Calculated properties

Crystal  Symmetry  Functional  Result
Ga27As26N  P1  r²SCAN  shear elastic modulus 49 GPa; Young's modulus 120 GPa
NiSbF5  C2/c  r2SCAN+U  largest atomic magnetic moment 1.74 Bohr magnetons; saturation magnetisation μ_0M_s 0.00 T; energy of the lowest non-ferromagnetic order relative to the ferromagnetic state -15 meV per magnetic atom
TaWN2  C2/m  r²SCAN  computed Eg 0.00 eV
Li4SrAl2N4  P21/c  an estimate of Ce³⁺'s light (PBEsol ΔSCF and a learned potential's force constants)  estimated ΔE_Stokes(Ce³⁺) 0.20 eV; estimated bandwidth of each component of the Ce³⁺ emission doublet at room temperature 191 meV